Calculated properties

According to HSE06 hybrid DFT, the (010) surface of monoclinic Y6GaTe5 (C2/m) (t_film = 6.4 Å) has an electronic density of states near the Fermi level (within about 0.2 eV) of 0.430 states/eV per atom.
According to r2SCAN meta-GGA, the (001) surface of tetragonal MgBi2O6 (P42/mnm) (t_film = 4.9 Å) has a theoretical lowest direct band-gap energy E_dir of 1.217 eV. Measurements on MgBi2O6 (P42/mnm) find an optical gap of 1.8 eV (at an unstated temperature, on a degenerate n-type polycrystal).
According to HSE06 hybrid DFT, orthorhombic Ag3TeSe4 (Pmn21) has a theoretical band-gap energy of 0.00 eV.
According to r2SCAN meta-GGA, a neutral Nb-on-Zr antisite (next to 6 N) in Zr4NbCN4 (R-3m) (30-atom cell, from the pure elements) has a defect formation enthalpy ΔH_f of 1.33 eV.
At the r2SCAN meta-GGA level, a palladium-for-magnesium substitution (Pd_Mg) in orthorhombic MgVO3 (Cmcm) (on 1 of 6 sublattice sites) shows a maximum site-projected spin moment of 0.788 μB.
According to r2SCAN meta-GGA, a neutral Au vacancy (7-fold site) in Au4In2Sb (P21/m) (28-atom cell) has an electronic density of states near the Fermi level (within about 0.4 eV) of 0.385 states/eV per atom.
At the r2SCAN meta-GGA level, tetragonal Sr2Sc2Bi2S (I4/mmm) shows an atomic volume of 29.5 Å³/atom.
At the HSE06 hybrid DFT level, the (11-20) surface of hexagonal CaZnGe (P63/mmc) (t_film = 8.5 Å) shows an ionization potential (IP) of 3.75 eV.
At the r²SCAN+rVV10 level, rhombohedral BaNiCu2 (R-3m) shows a ΔH_f of 0.03 eV atom⁻¹.
According to r²SCAN+D3(BJ), a neutral sodium-site vacancy (VNa) in cubic Rb2NaAlH6 (Fm-3m) (vs. pure elements, 40 atoms/cell) has a defect formation enthalpy ΔH_f of 3.01 eV.
According to r2SCAN meta-GGA, Li2MnTeO6 (C2) has a net magnetization of 0.30 Bohr magnetons per atom.
According to HISS, the (110) surface of Nb2Ru3In (P4/mmm) (4.5 Å film) has an electronic density of states near the Fermi level (within about 0.2 eV) of 0.633 states/eV per atom.
According to r2SCAN meta-GGA, Ga substituting for Sn (site 1 of 2) in MoPd12Sn3 (P4/mmm) (1 in 6) has an electronic density of states near the Fermi level (within about 0.4 eV) of 0.397 states/eV per atom, a spin polarisation in the vicinity of the Fermi level of 26.72 %, a net spin magnetization integrated over the cell of 2.318 μB and a maximum site-projected spin moment of 1.057 μB.
According to MVS, a neutral calcium-site vacancy (VCa) in tetragonal Rb2SrCaAs2 (P-4m2) (24-atom supercell) has a net spin magnetization integrated over the cell of 2 μB and a maximum site-projected spin moment of 0.194 μB.
At the GGA-PBEsol level, tetragonal Fe8Al5ZnGe2 (I4mm) (widely separated impurity pair) (remark: doubtful: it relaxed to a cell whose proportions differ from the given one's by over 8%) shows an electronic density of states near the Fermi level (within about 0.4 eV) of 1.017 states/eV per atom, a spin polarisation in the vicinity of the Fermi level of -45.04 %, a net spin magnetization integrated over the cell of 8.955 μB, a maximum site-projected spin moment of 1.072 μB and a pair interaction energy E_int (negative values indicate attraction) of -0.076 eV.
According to HSE06 hybrid DFT, the (001) surface of monoclinic Mn2VS4 (C2/m) (t_film = 15.6 Å) (remark: doubtful) has an E_vac − E_F of 5.58 eV.
At the HSE06 hybrid DFT level, a neutral strontium-on-copper antisite (SrCu) in tetragonal SrCuGe (P4/nmm) (24-atom supercell) shows an electronic density of states near the Fermi level (within about 0.4 eV) of 0.441 states/eV per atom.
At the r2SCAN meta-GGA level, S substituting for N (site 4 of 7) in Sc4Al3N7 (Cm) (1 in 21) shows a lattice parameter along the a axis of 10.22 Å, a length of lattice vector b of 3.083 Å, a length of lattice vector c of 9.291 Å, a mean distance between the dopant and its 6 nearest neighbours of 2.382 Å and a change in average atomic volume of 2.852 %.
At the GGA-PBEsol level, the (001) surface of orthorhombic Mn6FeCo5 (Immm) (t_film = 11.9 Å) shows an E_vac − E_F of 4.83 eV.
According to r2SCAN meta-GGA, a (10-10) film of Ag2CrO2 (~10 Å thick, outermost Ag replaced by Cu) has a net magnetization of 0.56 Bohr magnetons per atom.
At the GGA-PBEsol level, orthorhombic SrCrO4 (Imma) shows an atomic volume of 14.9 Å³/atom. In experiments on SrCrO4 (P21/c), the volume is 14.26 Å³/atom (diffraction).
At the r2SCAN meta-GGA level, the (010) surface of Ga3AlN2As2 (Cm) (3.5 Å film) shows an ionization potential (IP) of 5.59 eV.
At the GGA-PBEsol level, the (010) surface of monoclinic Hf2Ti3Ge4 (P21/c) (t_film = 10.3 Å) shows an electronic density of states near the Fermi level (within about 0.2 eV) of 0.766 states/eV per atom.
According to PET-OMAD-S (machine-learned potential), rhombohedral ordered ZrSe0.25S1.75 (R3m) has an incompressibility of 41 GPa.
According to HISS, orthorhombic V4C3 (Cmmm) has an electronic density of states near the Fermi level (within about 0.4 eV) of 0.418 states/eV per atom.
At the vdW-DF3-opt1 level, monoclinic La2Ir2Al2Ga (C2/m) shows a ΔH_f of -0.76 eV atom⁻¹.
According to PET-OMAD-S (machine-learned potential), tetragonal Mg2LaInSi (I4mm) has an atomic volume of 23.3 Å³/atom.
According to GGA-PBEsol, the (100) surface of tetragonal zircon BiVO4 (t_film = 3.7 Å) has an electron affinity (EA) of 4.17 eV.
According to rMS-RPBEl, Cr2GaC MAX phase has an electronic density of states near the Fermi level (within about 0.4 eV) of 0.810 states/eV per atom.
According to N12, tetragonal Nb2Cu (P4/nmm) has an electronic density of states near the Fermi level (within about 0.2 eV) of 0.772 states/eV per atom.
According to GGA-PBEsol, Hg2Sb2O7 (Fd-3m) has an electronic density of states near the Fermi level (within about 0.4 eV) of 0.250 states/eV per atom.
According to MS-B86bl, CaNi2O5 (Cmcm) (remark: not the ground state; doubtful: it includes the strain energy of another functional's geometry) has a ΔH_f of -1.07 eV atom⁻¹.